* ordered Hg0.5Cd0.5Se (space group P3m1), at a pressure of 1 GPa: PBE wavenumber of the lowest-lying optical phonon at the Brillouin zone centre (negative if imaginary) 25.23 cm-1
* ordered PdSi0.25Ge0.75 (space group Pm), at a pressure of 20 GPa: r2SCAN cell parameter a 5.596 Å, b-axis lattice constant 3.334 Å, length of lattice vector c 6.096 Å, density 9.807 g/cc, average nearest-neighbor distance 2.429 Å, minimum first-shell coordination distance d_min of Ge 2.441 Å
* Fe4Co2PtNi (space group Amm2): PBE (remark: doubtful: it includes the strain energy of another functional's geometry) ΔHf -0.03 eV/atom
* antiperovskite La3InN (space group Pm-3m), at 1 GPa: PET-MAD-S 1.6 (machine-learned potential) wavenumber of the lowest-lying optical phonon at the Brillouin zone centre (negative if imaginary) 50.31 cm-1
* ordered Ta0.4Nb0.6As (space group C2/m): r2SCAN cell parameter a 12.61 Å, b-axis lattice constant 3.429 Å, length of lattice vector c 9.403 Å, density 8.957 g/cc, average nearest-neighbor distance 2.596 Å, β (conventional cell) 112.2 degrees
* stannite Cu2HgSnSe4 (space group I-42m), +3% strain applied along the [001] axis: SevenNet-l3i5 (machine-learned potential) strain energy 2.224 meV/atom, uniaxial stress (tension positive) 0.966 GPa
* Hf5NbC6 (space group C2/m), (001) biaxial strain, ε = -1%: r2SCAN density of states N(E) averaged over approximately EF ± 0.4 eV 0.160 states/eV per atom, average of the two in-plane principal stresses (tension taken as positive) -6.207 GPa
* Hf2TiVN4 (space group Cmmm), +2% (001) biaxial strain, out-of-plane dimension fixed: LDA density of states N(E) averaged over approximately EF ± 0.2 eV 0.452 states/eV per atom, electron spin polarization in an energy window around EF -6.22 %, largest on-site spin moment 1.036 μ_B
* MoO3, nanosheet, uniaxially strained in-plane by -1%, normal to a shortest lattice vector: PBE cell parameter a 3.684 Å, b-axis lattice constant 3.890 Å, average nearest-neighbor distance 1.767 Å, distance between the outermost atomic planes 6.409 Å, minimum first-shell coordination distance d_min of Mo 1.680 Å, maximum first-shell Mo–neighbour separation r_max 2.152 Å
* ordered BeSe0.25Te0.75 (space group P-4m2): PBEsol C13 43.25 GPa, C33 104.5 GPa, C44 52.93 GPa, VRH Poisson's ratio 0.226, polycrystalline longitudinal sound velocity 4.939 km s⁻¹, S-wave velocity of the polycrystalline material 2.939 km s⁻¹
* InNa3O2 (space group Pmmm): r2SCAN ΔHf -1.03 eV/atom
* TiW3C2 (space group P63/mmc), at the lattice parameters of HfW3C2: PBEsol average nearest-neighbor distance 2.280 Å, Ti-site bond length averaged over the 12 nearest neighbours 3.011 Å
* Hf2VO6 (space group P-3m1): PBEsol density 9.283 g/cc, average nearest-neighbor distance 2.091 Å, cell parameter a 3.505 Å, length of lattice vector c 8.472 Å, V-site bond length averaged over the 8 nearest neighbours 2.074 Å
* InB7N8 (space group Imm2): vdW-DF density of states N(E) averaged over approximately EF ± 0.4 eV 0.040 states/eV per atom
* ZnGeAs2 (space group Pna21): PBE+D3 average volume per atom 23.5 Å³/atom; vs lab value: ZnGeAs2 (I-42d): volume 22.40 Å³/atom (diffraction)
* ferroelectric LiNbO3 (space group R3c), -2% strain applied along the [1-100] axis: PBEsol calculated minimum direct band gap 3.467 eV; vs lab value: unstrained LiNbO3 (R3c): smallest direct gap 3.9 eV (single crystal, 298 K, direct transition)
* NaCl-type NaBr: PBEsol (remark: without LO-TO splitting) highest phonon wavenumber at q = 0 (without LO–TO splitting) 137 cm-1; vs lab value: NaBr (Fm-3m): highest zone-centre phonon 135 cm⁻¹ (film, far-infrared transmission)
* Hf2Si3C5 (space group P3m1), (11-20) biaxial strain, ε = +1%: PBEsol cell parameter a 3.276 Å, length of lattice vector c 13.67 Å, density 6.604 g/cc, average nearest-neighbor distance 1.962 Å, minimum first-shell coordination distance d_min of Si 1.864 Å, maximum first-shell Si–neighbour separation r_max 1.990 Å
* GeCSe4 (space group C2/m), at a pressure of 6 GPa: PET-OMat-S (machine-learned potential) average volume per atom 21.2 Å³/atom
* GeBi2Te4, nanosheet: PBE CBM effective mass 0.10 m_0
* IrPdGe (space group P4/nmm): rSCAN average volume per atom 15.7 Å³/atom
* TiSi (space group Cmmm), +4.5% biaxial strain in the (010) plane, other dimensions held: PET-OMat-S (machine-learned potential) strain energy 54.53 meV/atom, average of the two in-plane principal stresses (tension taken as positive) 11.84 GPa
* HfO2, nanosheet: HSEsol calculated minimum direct band gap 6.688 eV
* Sn2GeSi (space group P-4m2): vdW-DF2 ΔHf 0.11 eV/atom
* SrHfBi2Sb4 (space group P4/mmm), at a pressure of 2 GPa: PBEsol cell parameter a 5.121 Å, length of lattice vector c 8.037 Å, density 9.225 g/cc, average nearest-neighbor distance 3.198 Å, minimum first-shell coordination distance d_min of Bi 3.137 Å, maximum first-shell Bi–neighbour separation r_max 4.019 Å
* Nb8C3N5 (space group Amm2), +2.25% strain applied along the [010] axis: PBEsol average volume per atom 11.0 Å³/atom
* La2RuAlO6 (space group R-3): PET-OMat-S (machine-learned potential) bulk modulus K 182 GPa
* CsTiOSe (space group Pmm2): LDA ΔHf -1.67 eV/atom
* VNb2CN2 (space group P3m1), at the lattice parameters of VW2CN2: PBEsol bulk resistivity × MFP, c direction 29.02 10⁻¹⁶ Ω m²
* CuAl2Se4 (space group Fd-3m): WC (remark: doubtful: it includes the strain energy of another functional's geometry) ΔHf -0.63 eV/atom
* Nb6AlSiC4 (space group P-6m2): PET-MAD-S 1.6 (machine-learned potential) C44 166.7 GPa
* AuAg2Cu2In7 (space group P2), (001) biaxial strain, ε = -1%: r2SCAN+D3(BJ) calculated energy gap 0.00 eV